First-principles data

double perovskite YNaCs2Br6
functional: r²SCAN+rVV10
theoretical band gap: 4.69 eV

monoclinic HgPbS2 (C2)
functional: HSE06+D3
theoretical band gap: 0.93 eV

rhombohedral PbTl3Mg3Na (R-3m)
functional: DFT-r2SCAN
theoretical band gap: 0.00 eV

tetragonal IrPtBa2N2 (P4/mmm)
functional: DFT-r2SCAN
theoretical band gap: 0.00 eV

ThGeS (P4/nmm)
functional: DFT-r2SCAN
theoretical band gap: 0.00 eV

rhombohedral InYTe2 (R-3m)
functional: DFT-HSE06
theoretical band gap: 0.28 eV

KGeSiH (P21/m)
functional: DFT-r2SCAN
theoretical band gap: 0.38 eV

orthorhombic CsBrF4 (Immm)
functional: DFT-HSE06
theoretical band gap: 5.08 eV

tetragonal CuSbCl4 (I41/a)
functional: DFT-HSE06
theoretical band gap: 2.47 eV

monoclinic Hf2PtN2Br4 (C2/m)
functional: DFT-HSE06
theoretical band gap: 2.51 eV

ZnMoO3(TeO3) (R3)
functional: DFT-r2SCAN
theoretical band gap: 2.63 eV

hexagonal InPdSc (P-62m)
functional: DFT-r2SCAN
theoretical band gap: 0.00 eV

orthorhombic LuBF6 (Pnma)
functional: DFT-HSE06
theoretical band gap: 9.78 eV

orthorhombic SnGeSe2 (Pmc21)
functional: DFT-HSE06
theoretical band gap: 1.14 eV

Ni3Sn-type Al3La (P63/mmc)
functional: DFT-r2SCAN
theoretical band gap: 0.00 eV

In2Te2Se (R3m)
functional: r²SCAN+rVV10
theoretical band gap: 1.01 eV

La5Ge3P (P63/mcm)
functional: r²SCAN+rVV10
theoretical band gap: 0.00 eV

cubic CdBi2S4 (Fd-3m)
functional: DFT-r2SCAN
theoretical band gap: 1.16 eV

triclinic ScP3O8F2 (P1)
functional: DFT-r2SCAN
theoretical band gap: 5.80 eV

sulvanite-type TaCu3S4
functional: DFT-HSE06
theoretical band gap: 2.93 eV
measured: band gap 2.75 eV (powder, optical measurement)

TlAlO2 (Pnma)
functional: DFT-HSE06
theoretical band gap: 3.59 eV

trigonal MgS (P3m1)
functional: DFT-HSE06
theoretical band gap: 4.16 eV

rhombohedral In2SeS (R3m)
functional: DFT-HSE06
theoretical band gap: 1.37 eV

Chevrel phase Mo6HoS8
functional: r²SCAN+rVV10
remark: 4f levels left out
theoretical band gap: 0.00 eV
measured: band gap 0 eV (a metal, no gap)

triclinic VNb3Ba2O12 (P1)
functional: DFT-r2SCAN
theoretical band gap: 2.75 eV

orthorhombic SnPb2F6 (Cmcm)
functional: DFT-HSE06
theoretical band gap: 4.61 eV

tetragonal HgBiI5 (P4/n)
functional: DFT-HSE06
theoretical band gap: 1.67 eV

In2SbTe (P4/mmm)
functional: DFT-r2SCAN
theoretical band gap: 0.00 eV

triclinic RhGeSi2As3 (P1)
functional: DFT-HSE06
theoretical band gap: 1.06 eV

tetragonal AgNa5Te3 (I-4m2)
functional: DFT-HSE06
theoretical band gap: 2.30 eV

monoclinic MoNbCsO6 (Cc)
functional: DD-r²SCANH with spin-orbit coupling
theoretical band gap: 4.81 eV

tetragonal K7Cs2O3I3 (P4/mmm)
functional: r²SCAN+rVV10
theoretical band gap: 1.10 eV